DFT results

formula  symmetry  theory  E_f [eV/atom]  experiment
MnGa2O4  P4122  r2SCAN+U  -2.12  -
Sr2Ac4O5S3  R-3m  r2SCAN meta-GGA  -3.20  -
Lu3CuSiS7  P63  r2SCAN meta-GGA  -1.67  -
CsMg(BF4)3  R-3  r2SCAN meta-GGA  -3.27  -
Ba13W10O39  R-3m  r2SCAN meta-GGA  -2.80  -
HgSe  P-3m1  r2SCAN+rVV10  -0.13  HgSe (F-43m): formation enthalpy = -46 kJ/mol (298 K, thermochemical tables)
Sr2Cu2CoO2S2  I4/mmm  r2SCAN meta-GGA  -1.56  -
Mg7MnGa8Al8O32  C2  r2SCAN meta-GGA  -2.79  -
AgCu2AsTe4  I-42m  r2SCAN meta-GGA  -0.05  -
Fe2NiPt2Al  P2/m  r2SCAN meta-GGA  -0.46  -
Na2Sr3NdCuZn4Si5  R3m  r2SCAN+rVV10  -0.43  -
Cs3Ga13As10  R-3  r2SCAN meta-GGA  -0.40  -
K3TaTe4  Pmn21  r2SCAN+rVV10  -0.92  -
Ba4AgMo5O20  I41/a  r2SCAN+U  -2.37  -
SiSe2  P21/c  r2SCAN meta-GGA  -0.53  SiSe2 (Ibam): formation enthalpy = -180 kJ/mol (298 K, thermochemical tables)
GaAl2As3  P3m1  r2SCAN+rVV10  -0.55  -
chalcopyrite Ga2AsP  I-42d  r2SCAN meta-GGA  -0.49  -
Sc2CuSi  Pmc21  r2SCAN meta-GGA  -0.57  -
La2Ti3O9  C2/m  r2SCAN meta-GGA  -3.54  -
FeNi12OsZn2  P4/mmm  r2SCAN meta-GGA  -0.06  -
Lu7Pt16Cu8Be  Imm2  r2SCAN meta-GGA  -0.84  -
Rb2ZnZrSeS3  Cm  r2SCAN meta-GGA  -1.47  -
Nb4W2NiTl2  I4/mmm  r2SCAN meta-GGA  0.14  -
YAuTe2  Cm  r2SCAN+rVV10  -1.03  -
CrRuB8  P21212  r2SCAN meta-GGA  -0.16  -
Sc6HfSe8  P4332  r2SCAN meta-GGA  -1.79  -
Y2Pd6B  R-3m  r2SCAN meta-GGA  -0.85  -
Ba2NiPtO6  P-3m1  r2SCAN+U  -1.84  -
BaCuInS3  Pmn21  r2SCAN+rVV10  -1.16  -
Bi2HgO4  C2/m  r2SCAN+D4  -1.05  -
NaBa2SrCdAsS3  R3m  r2SCAN meta-GGA  -1.76  -
HfTi3S6  R-3  r2SCAN+rVV10  -1.69  -